Calculated properties

tetragonal Ba₂La₂MnO₆ [I4/mmm] (-1% uniaxial strain along [110]) was studied in MACE-MPA-0 (machine-learned potential), where its mean atomic volume equals 17.5 A^3/atom.
BaTiSi3O9 [P-6c2] (-1% biaxial strain in the (10-10) plane) was studied in r2SCAN meta-GGA, where its mean atomic volume equals 13.3 A^3/atom. When unstrained BaTiSi3O9 (P-6c2) is measured, the volume is 13.31 Å³/atom (diffraction).
Within WC, L12 AuPd₃ is found to have a mean atomic volume of 15.3 A^3/atom.
W3VS8 [P-6m2] (-2.25% biaxial strain in the (0001) plane) was studied in PBE+D3(BJ), where its mean atomic volume equals 16.5 A^3/atom.
Within DFT (PBE), orthorhombic Ba₃Ti₂SnO₉ [Cmmm] (+1% biaxial strain in the (001) plane) is found to have a mean atomic volume of 13.8 A^3/atom.
Within DFT (PBEsol), MgZn3O4 [P3m1] (-1.6% biaxial strain in the (0001) plane) is found to have a mean atomic volume of 11.7 A^3/atom.
Within PBE+D3(BJ), wurtzite CdTe (-1% uniaxial strain along [0001]) is found to have a mean atomic volume of 34.8 A^3/atom. When unstrained CdTe (F-43m) is measured, the volume is 34.01 Å³/atom (diffraction).
Within DFT (PBE), monoclinic ZrHf₂SiO₈ [P2] is found to have a mean atomic volume of 11.2 A^3/atom.
Within DFT (PBEsol), tetragonal K₂PdCl₄ [P4/mmm] is found to have a mean atomic volume of 28.5 A^3/atom. In experiments on K2PdCl4 (P4/mmm), the volume is 28.77 Å³/atom (diffraction).
Within DFT (PBE), hexagonal BaCaMn₂O₆ [P-6m2] is found to have a mean atomic volume of 13.0 A^3/atom.
orthorhombic Rb₂S₃ [Cmc2₁] (-1% biaxial strain in the (100) plane) was studied in PET-OMat-S (machine-learned potential), where its mean atomic volume equals 31.7 A^3/atom. As measured, unstrained Rb2S3 (Cmc21) has a volume of 30.28 Å³/atom (diffraction).
Within DFT (PBEsol), cubic PdSe₂ [Pa-3] (-1.5% biaxial strain in the (110) plane) is found to have a mean atomic volume of 19.7 A^3/atom. In experiments on unstrained PdSe2 (Pbca), the volume is 21.20 Å³/atom (diffraction).
Within rev-vdW-DF2, SnTe [Cmcm] (-0.5% uniaxial strain along [100]) is found to have a mean atomic volume of 31.8 A^3/atom. In the lab, unstrained SnTe (Fm-3m) shows a volume of 31.11 Å³/atom (diffraction).
Within DFT (PBEsol), FeSi-type OsSi is found to have a mean atomic volume of 13.3 A^3/atom. Experiment gives it a volume of 13.22 Å³/atom (diffraction).
PbSc2ZrO6 [R32] (at 16 GPa) was studied in PET-OMAD-S (machine-learned potential), where its mean atomic volume equals 11.5 A^3/atom.
Within SevenNet-l3i5 (machine-learned potential), orthorhombic Zr₂CN [Fmmm] is found to have a mean atomic volume of 12.8 A^3/atom.